When LaPdMgGa2 (F222, no. 22) is calculated with BEEF-vdW, the volume is 21.4 A^3/atom.
We ran PET-OMat-S (machine-learned potential) on LiHgSeI (R3m, no. 160) and found that its volume is 31.9 A^3/atom.
We ran GGA-PBEsol on Pb4CdTe5 (I4/m, no. 87) and found that its lowest q = 0 optical phonon frequency ν_opt (minus sign if imaginary) is -34.69 cm^-1.
When NbNiGe (P4/nmm, no. 129) is calculated with vdW-DF-cx, the mean density of states in a window of roughly ±0.2 eV centred on EF is 0.844 states/eV per atom.
We ran DD-RSH-CAM on ordered AlAs0.8Sb0.2 (I-4m2, no. 119) (+1% [001] uniaxial strain, lateral dimensions fixed) and found that its calculated band-gap energy is 1.86 eV.
We ran HISS on Mg2C (Fm-3m) and found that its calculated band-gap energy is 1.75 eV.
When AgHg2GaSe4 (I-42m) is calculated with r²SCAN+D3(BJ), the volume is 26.7 A^3/atom.
We ran HSE06 on La2Cu2GeSn (P-6m2, no. 187) and found that its G_Hill is 45.97 GPa, its modulus of elasticity (Hill average) is 114.0 GPa, its C11 is 152.3 GPa, its C12 is 47.72 GPa, its C13 is 46.17 GPa and its C33 is 92.84 GPa.
When Na2LiS3 (Cm) is calculated with r²SCAN, the average distance from the S site to its first coordination shell is 2.143 Å.
When SrCaZn (P4/nmm, no. 129) is calculated with GGA-PBEsol, the mean density of states in a window of roughly ±0.2 eV centred on EF is 1.186 states/eV per atom.
We ran HSE06 on ordered GaP0.8As0.2 (I-4, no. 82) and found that its calculated band-gap energy is 2.22 eV. Experimentally, GaP0.8As0.2 (alloy, F-43m) has a band gap of 2.2 eV (300 K).
We ran r²SCAN on Mg2SnSiN4 (I-4) and found that its hole eff. mass (directional harmonic avg.) is 1.099 mₑ, its G_Hill is 84.00 GPa, its modulus of elasticity (Hill average) is 214.1 GPa, its C11 is 237.8 GPa and its C12 is 104.4 GPa.
We ran rigid-ion Morse (force field) on Ca2SnO4 (Pbam) (+1.5% biaxial strain in the (001) plane) and found that its volume is 13.4 A^3/atom. Experiment gives unstrained Ca2SnO4 (Pbam) a volume of 13.02 Å³/atom (diffraction).
We ran SevenNet-0+D3(BJ) (machine-learned potential) on SiHF3 (Cmc21) (at 6 GPa) (remark: without LO-TO splitting) and found that its highest-frequency Γ mode without LO–TO splitting is 2673 cm^-1.
We ran GGA-PBEsol on Y2Pt2Cu (Immm, no. 71) and found that its transverse acoustic velocity vT in polycrystalline form is 1.832 km/s and its elastic Debye temperature θD is 228.1 K.
We ran PET-OMat-S (machine-learned potential) on W2Co3Al (Cmmm, no. 65) (biaxial ε∥ = -3.6%, (001) plane) (remark: without LO-TO splitting) and found that its highest-frequency Γ mode without LO–TO splitting is 440 cm^-1.
We ran PET-OMat-S (machine-learned potential) on La4PAsSb2 (P2/m) (+1% uniaxial strain along [001]) (remark: without LO-TO splitting) and found that its highest-frequency Γ mode without LO–TO splitting is 198 cm^-1.
We ran rVV10 on TaPt2Se5Te (Cm, no. 8) and found that its calculated band-gap energy is 0.00 eV.
When BeCdZn2S4 (R3m, no. 160) (+3% (0001) biaxial strain, out-of-plane dimension fixed) is calculated with HSE06, the calculated band-gap energy is 2.84 eV.
When Cd4HgSSe4 (R3m, no. 160) (+1.6% (0001) biaxial strain, out-of-plane dimension fixed) is calculated with PET-MAD-S 1.6 (machine-learned potential), the strain energy per atom is 4.961 meV/atom and the ⟨σ∥⟩ (tension positive) is 1.706 GPa.
We ran GGA-PBEsol on Ti2InB6 (R-3m) and found that its enthalpy of formation is -0.41 eV per atom.
When RbCrS2 (R3m, no. 160) is calculated with SevenNet-l3i5 (machine-learned potential) (remark: without LO-TO splitting), the highest-frequency Γ mode without LO–TO splitting is 293 cm^-1.
When BeMg3Te4 (Cm, no. 8) is calculated with r²SCAN (remark: doubtful), the conduction-band effective mass is 0.44 mₑ.
We ran HSE06 on In4AlN5 (Imm2) (+1.2% uniaxial strain along [010]) and found that its calculated minimum direct band gap is 1.071 eV, its strain energy per atom is 1.201 meV/atom and its uniaxial stress (tension positive) is 2.232 GPa.